DFT results

Calculations on FeV2P2O10 (P2_1/c) with PBE+U yield a volume of 12 Å³ per atom.
With PET-OMat-S (machine-learned potential), we obtain for Cs2RbBiF6 (Fm-3m) (-0.8% biaxial strain in the (001) plane) an E_strained − E_unstrained of 0.633 meV/atom and an average in-plane stress (σxx + σyy)/2 (tensile > 0) of -0.525 GPa.
As measured, unstrained H4MnO2Br2 (C2/m) has a density of 3.102 g/cm³ (single crystal, 298 K, X-ray density, X-ray Weissenberg). With DFT-r2SCAN, we obtain for H4MnO2Br2 (C2/m) (+2% uniaxial strain along [010]) (remark: not the ground state) a unit-cell edge length a of 7.726 Å, a b lattice parameter of 9.058 Å, a c of 3.877 Å, a mass per unit volume of 3.118 g/cc, a mean distance to the closest neighbouring atom of 1.417 Å and a d_min(O–first shell) of 0.976 Å.
With PET-OMat-S (machine-learned potential), we obtain for Sc2GeSb2Se7 (P-3m1) (remark: doubtful: it includes the strain energy of another functional's geometry) a heat of formation of -0.8 eV per atom.
With MACE-MPA-0 (machine-learned potential), we obtain for La3AgAu2O6 (C2/m) a heat of formation of -2.4 eV per atom.
Calculations on ZrNb7 (P2/m) (-2.25% biaxial strain in the (100) plane) with DFT-PBE yield a DOS within ~0.2 eV of EF of 1.445 states/eV per atom.
With DFT-PBEsol, we obtain for HfTi2Mo3N6 (P3m1) a volume of 10 Å³ per atom.
With GLLB-SC, we obtain for a sheet of BaIn2Te4 (on the lattice of BaBi2Te4) an electron band mass of 0.34 mₑ.
With DFT-r2SCAN, we obtain for Pb3GeSn2 (Imm2) (+1.5% biaxial strain in the (010) plane) a longest Sn–X distance (X = first-shell neighbor) of 2.944 Å and an εzz (z normal to the (010) plane) of -1.010 %.
With PET-OMat-S (machine-learned potential), we obtain for ordered AlP0.5Sb0.5 (P-4m2) (-1.2% uniaxial strain along [100]) (remark: without LO-TO splitting) a highest optical phonon frequency at Γ of 378 cm⁻¹.
With DFT (LDA), we obtain for a sheet of MgSiS3 a calculated Eg of 0.0 eV.
Experimentally, SiO2 (P3221) has a volume of 12.55 Å³/atom (diffraction). With PBE+D3(BJ), we obtain for fluorite-type SiO2 (Fm-3m) a volume of 8 Å³ per atom.
Calculations on hollandite KRu4O8 with DFT-PBEsol yield a DOS within ~0.4 eV of EF of 0.703 states/eV per atom.
Calculations on LiZnC12 (P6/mmm) (-1.6% biaxial strain in the (11-20) plane) with DFT-PBE yield a volume of 13 Å³ per atom.
With DFT-PBEsol, we obtain for ZrTaNb2N4 (Pmm2) (+1.2% biaxial strain in the (001) plane) a DOS within ~0.2 eV of EF of 0.356 states/eV per atom, an E_strained − E_unstrained of 5.932 meV/atom and an average in-plane stress (σxx + σyy)/2 (tensile > 0) of 7.560 GPa.
With DFT-PBE, we obtain for ordered RuSi0.25Ge0.75 (R3) a heat of formation of -0.3 eV per atom.
With DFT-r2SCAN, we obtain for ordered Mg0.5Zn0.5O (Cmmm) a heat of formation of -2.3 eV per atom.
Calculations on WNb2Mo3Co7 (R3m) (+1.5% biaxial strain in the (11-20) plane, other dimensions held) with DFT-PBEsol yield a mean distance to the closest neighbouring atom of 2.491 Å, a d_min(Co–first shell) of 2.354 Å and a longest Co–X distance (X = first-shell neighbor) of 2.878 Å.
With DFT (LDA), we obtain for Cs2TaNbO6 (P4/mmm) a volume of 13 Å³ per atom.
As measured, In3As2P (alloy, F-43m) has a band gap of 0.7 eV (0 K, transmission edge and photoluminescence). Calculations on In3As2P (P3m1) with DFT-PBE yield a calculated Eg of 0.0 eV.
Calculations on ordered PbTe0.5S0.5 (P4/mmm) with rev-vdW-DF2 yield a volume of 32 Å³ per atom.
With LAK, we obtain for breithauptite (NiSb) (+1% uniaxial strain along [0001]) a DOS within ~0.2 eV of EF of 0.453 states/eV per atom, a mean carrier speed at the Fermi energy of 6.572 10⁵ m/s, an E_strained − E_unstrained of 0.802 meV/atom and an axial stress under uniaxial loading (tensile positive) of 1.566 GPa.
Calculations on CsCl-type SiRu (Pm-3m) with DFT-PBEsol yield a volume of 12 Å³ per atom.
Experimentally, GaP (F-43m) has a bulk modulus of 88 GPa (293 K). With optB88-vdW, we obtain for GaP (P6_3/mmc) a K0 of 42 GPa.
With DFT-PBE, we obtain for Y3InN4 (C2/m) an average of the 6 shortest interatomic distances from the Y site of 2.424 Å.
Calculations on TaW7N8 (Fmm2) (on the lattice of TaNb7N8) with DFT-PBEsol yield a DOS within ~0.4 eV of EF of 0.502 states/eV per atom.
With PBE0@PBE, we obtain for Al4P2AsSb (Pmm2) (+0.5% uniaxial strain along [100]) a calculated minimum direct band gap of 2.033 eV.
In experiments on Ca2RuO4 (S-Pbca (insulating)), the ordered moment is 1.3 μB (for Ru, neutron powder diffraction). With DFT-PBEsol, we obtain for Ca2RuO4 (Cmce) a DOS within ~0.4 eV of EF of 0.416 states/eV per atom, a spin polarization near EF of -7.95 % and a maximum atom-resolved spin moment of 0.816 μB.
Calculations on YScInN3 (I4mm) (-3% biaxial strain in the (100) plane) with SCAN yield a calculated minimum direct band gap of 0.904 eV.
Calculations on GaAl2BAs4 (Pm) with MACE-MPA-0+D3(BJ) (machine-learned potential) yield a volume of 21 Å³ per atom.
Calculations on YLuO3 (P2_1/m) with DFT-r2SCAN yield an electron band mass of 0.87 mₑ.
With DFT-r2SCAN, we obtain for La2YTaO7 (Cmmm) a directional harmonic mean hole mass ⟨1/mh*⟩⁻¹ of 2.039 mₑ.